First-principles data

With r2SCAN meta-GGA, we obtain for Ga3NP2 [Imm2, #44] (remark: without LO-TO splitting) a maximum zone-center phonon frequency (no LO-TO splitting) of 589 cm⁻¹.

Calculations on Zr4O [Pm-3m, #221] with rev-vdW-DF2 (remark: without LO-TO splitting) yield a maximum zone-center phonon frequency (no LO-TO splitting) of 459 cm⁻¹.

With PET-MAD-S 1.6 (machine-learned potential), we obtain for LuO2 [P-1, #2] (remark: without LO-TO splitting) a maximum zone-center phonon frequency (no LO-TO splitting) of 869 cm⁻¹.

Calculations on BaSr2ZnSi2O8 [P-3m1] (-2.25% biaxial strain in the (11-20) plane, other dimensions held) with GGA-PBEsol (remark: without LO-TO splitting) yield a maximum zone-center phonon frequency (no LO-TO splitting) of 1033 cm⁻¹.

Calculations on zircon-type GdAsO4 (sheared by +3.38% between the [110] and [001] axes) with PBE0 (remark: without LO-TO splitting) yield a maximum zone-center phonon frequency (no LO-TO splitting) of 897 cm⁻¹. Measurements on unstrained GdAsO4 (I41/amd) find a highest zone-centre phonon of 887 cm⁻¹ (polarised Raman).

Calculations on Bi3AsS2Se4 [Cm, #8] with r²SCAN+D3(BJ) (remark: without LO-TO splitting) yield a maximum zone-center phonon frequency (no LO-TO splitting) of 244 cm⁻¹.

With PET-OMat-S (machine-learned potential), we obtain for CdPbTe2 [Pmc21, #26] (remark: without LO-TO splitting) a maximum zone-center phonon frequency (no LO-TO splitting) of 139 cm⁻¹.

With HSE06 hybrid DFT, we obtain for Sn2InAg [P4/mmm, #123] (remark: without LO-TO splitting) a maximum zone-center phonon frequency (no LO-TO splitting) of 104 cm⁻¹.

With PET-OMat-S (machine-learned potential), we obtain for Ni2HfCa [P4/mmm, #123] (remark: without LO-TO splitting) a maximum zone-center phonon frequency (no LO-TO splitting) of 191 cm⁻¹.

Calculations on A15 PtCr3 [Pm-3n, #223] with PET-OMAD-S (machine-learned potential) (remark: without LO-TO splitting) yield a maximum zone-center phonon frequency (no LO-TO splitting) of 266 cm⁻¹.

Calculations on Sr2RaSe3 [P-3m1, #164] (ε_biax = +1% in the (11-20) plane) with GGA-PBEsol (remark: without LO-TO splitting) yield a maximum zone-center phonon frequency (no LO-TO splitting) of 174 cm⁻¹.

With GGA-PBEsol, we obtain for Pb3CdS3Se [R3m, #160] (remark: without LO-TO splitting) a maximum zone-center phonon frequency (no LO-TO splitting) of 235 cm⁻¹.

Calculations on V2Tl [I4/mmm] (on the lattice of Nb2Tl) with HISS (remark: without LO-TO splitting) yield a maximum zone-center phonon frequency (no LO-TO splitting) of 290 cm⁻¹.

With PET-OMAD-S (machine-learned potential), we obtain for ordered Sn0.5Ge0.5S2 [I-4, #82] ((100)-plane biaxial strain: +4.5%, cell clamped out of plane) (remark: without LO-TO splitting) a maximum zone-center phonon frequency (no LO-TO splitting) of 372 cm⁻¹.

With vdW-DF-cx, we obtain for RhTi3 [Fm-3m, #225] (remark: not the ground state; without LO-TO splitting) a maximum zone-center phonon frequency (no LO-TO splitting) of 217 cm⁻¹.

Calculations on Cd2BaO3 [Immm, #71] with GGA-PBEsol (remark: without LO-TO splitting) yield a maximum zone-center phonon frequency (no LO-TO splitting) of 404 cm⁻¹.

Calculations on kotulskite (PdTe) [P63/mmc, #194] (-1.2% axial strain in the [1-100] direction) with r2SCAN meta-GGA (remark: without LO-TO splitting) yield a maximum zone-center phonon frequency (no LO-TO splitting) of 165 cm⁻¹.

Calculations on SrIn4AgPd2 [Immm] with PET-OMat-S (machine-learned potential) (remark: without LO-TO splitting) yield a maximum zone-center phonon frequency (no LO-TO splitting) of 161 cm⁻¹.

Calculations on ordered Sc0.5Ga0.5N [Amm2, #38] with GGA-PBEsol (remark: without LO-TO splitting) yield a maximum zone-center phonon frequency (no LO-TO splitting) of 673 cm⁻¹.

Calculations on Ga4PAsSb2 [R3m, #160] (at 1.5 GPa) with GGA-PBEsol (remark: without LO-TO splitting) yield a maximum zone-center phonon frequency (no LO-TO splitting) of 353 cm⁻¹.

Calculations on RhSbS [P213, #198] with r2SCAN meta-GGA (remark: without LO-TO splitting) yield a maximum zone-center phonon frequency (no LO-TO splitting) of 345 cm⁻¹.

Calculations on YCd2Si2 [I4/mmm, #139] with PET-MAD-S 1.6 (machine-learned potential) (remark: without LO-TO splitting) yield a maximum zone-center phonon frequency (no LO-TO splitting) of 430 cm⁻¹.

With GGA-PBEsol, we obtain for Rb2KAt3 [P-3m1] (remark: without LO-TO splitting) a maximum zone-center phonon frequency (no LO-TO splitting) of 110 cm⁻¹.

Calculations on Be4CsP3 [P4/mmm, #123] (-1% axial strain in the [100] direction) with GGA-PBEsol (remark: without LO-TO splitting) yield a maximum zone-center phonon frequency (no LO-TO splitting) of 614 cm⁻¹.